Computed values

Crystal, Symmetry, expt., Functional, Superconducting temperature by anisotropic Eliashberg theory [K]
BaP2Sn2Sr, P4mm, -, anisotropic Eliashberg theory in PBEsol, 1.4
Hg3Li, P63/mmc, superconducting temperature = 1.7 K (DO_19), anisotropic Eliashberg theory in PBEsol, 1.7
LiCaCu2As2, P-3m1, -, anisotropic Eliashberg theory in PBEsol, 0.0
AlCuGa, F-43m, -, anisotropic Eliashberg theory in PBEsol, 0.0
LaNi, Cmcm, -, anisotropic Eliashberg theory in PBEsol, 1.4
CNNbTi, P4/mmm, -, anisotropic Eliashberg theory in PBEsol, 11.1
Sn2Th, Cmcm, -, anisotropic Eliashberg theory in PBEsol, 0.0
AuBrTe2, Cmcm, -, anisotropic Eliashberg theory in PBEsol, 0.0
InP3 (indium triphosphide), R-3m, -, anisotropic Eliashberg theory in PBEsol, 0.0
NbRu3Y2, P63/mmc, -, anisotropic Eliashberg theory in PBEsol, 10.4
As3BiRh6Sb, P-6m2, -, anisotropic Eliashberg theory in PBEsol, 0.7
KGa2, Imma, -, anisotropic Eliashberg theory in PBEsol, 7.3
CaC6, P6/mmm, CaC6 (R-3m): superconducting temperature = 11.5 K (highest reported value), anisotropic Eliashberg theory in PBEsol, 15.7
AlTc2, I4/mmm, -, anisotropic Eliashberg theory in PBEsol, 0.2
ReRh2, Cmcm, -, anisotropic Eliashberg theory in PBEsol, 0.1
BaTl3, Cmcm, -, anisotropic Eliashberg theory in PBEsol, 1.7
PdSSe, P213, -, anisotropic Eliashberg theory in PBEsol, 9.6
H3Mo2, P-3m1, -, anisotropic Eliashberg theory in PBEsol, 0.5
Na2Pb5Sn, P4/mmm, -, anisotropic Eliashberg theory in PBEsol, 4.8
BiRhY, F-43m, -, anisotropic Eliashberg theory in PBEsol, 1.2
Cu2PSiTi2, Pmc21, -, anisotropic Eliashberg theory in PBEsol, 0.0
CoTe2 (cobalt ditelluride), P-3m1, -, anisotropic Eliashberg theory in PBEsol, 0.8
La3Sc, Pm-3m, -, anisotropic Eliashberg theory in PBEsol, 5.3
Pt2Y, Fd-3m, superconducting temperature = 1.7 K (C15), anisotropic Eliashberg theory in PBEsol, 1.4
Ti2O3F, P4/mmm, -, anisotropic Eliashberg theory in PBEsol, 5.0
CdLi, Pm-3m, -, anisotropic Eliashberg theory in PBEsol, 0.5
BaAu, Pnma, -, anisotropic Eliashberg theory in PBEsol, 0.0
AuPbBi, I4mm, -, anisotropic Eliashberg theory in PBEsol, 4.3
LiZr2TcIn2, P4/mmm, -, anisotropic Eliashberg theory in PBEsol, 6.0
Ga2La2Y, P4/mbm, -, anisotropic Eliashberg theory in PBEsol, 2.8
H8TcZr3, Pm-3m, -, anisotropic Eliashberg theory in PBEsol, 0.6
LaPRh, P-6m2, LaPRh (I41md): superconducting temperature = 2.5 K, anisotropic Eliashberg theory in PBEsol, 11.0